Computed values

Q: What does PBEsol give for zinc metasilicate in Ibam?
A: The theoretical bandgap is 3.34 eV.

Q: What does HSE06@PBE give for wurtzite beryllium monoxide in P6₃mc?
A: The theoretical bandgap is 9.51 eV.
Experiment gives it a band gap of 10.5 eV (300 K, average over anisotropy).

Task: estimate the PBEsol result for Ni₅Te₈ in P-3m1.
Answer: theoretical bandgap 0.00 eV

Task: estimate the HSE06@PBE result for ordered In₀.₅Al₁.₅O₃ in R32 (+2% biaxial strain parallel to (0001)).
Answer: theoretical bandgap 5.14 eV

Q: What does HSEsol give for SnSSe in P-3m1 (constrained to the ZrSSe lattice)?
A: The theoretical bandgap is 1.00 eV.
In experiments on SnSSe (alloy, P-3m1), the band gap is 1.59 eV (nanostructure, diffuse reflectance).

Q: What does PBEsol give for FeNa₂O₃ in Cmc2₁ (-0.5% biaxial strain parallel to (001))?
A: The theoretical bandgap is 0.23 eV.

Q: What does HSE06@PBE give for SnSrS₃ in R3m?
A: The theoretical bandgap is 0.66 eV.

Q: What does PBEsol give for NiPtRu₂Ge₄ in Pm (uniaxial [100] strain of +1%)?
A: The theoretical bandgap is 0.00 eV.

Task: estimate the PBE+D3 result for ordered ZnS₀.₂₅Se₀.₇₅ in Pm.
Answer: theoretical bandgap 1.34 eV

Task: estimate the PBE result for tripotassium nitride in P6₃/mmc.
Answer: theoretical bandgap 0.00 eV

Task: estimate the LAK result for SnRbCsF₆ in P3m1 (constrained to the CsRbTiF₆ lattice).
Answer: theoretical bandgap 6.58 eV

Task: estimate the TPSS result for barium fluorogermanate in R-3m (+2.4% biaxial strain parallel to (0001)).
Answer: theoretical bandgap 6.11 eV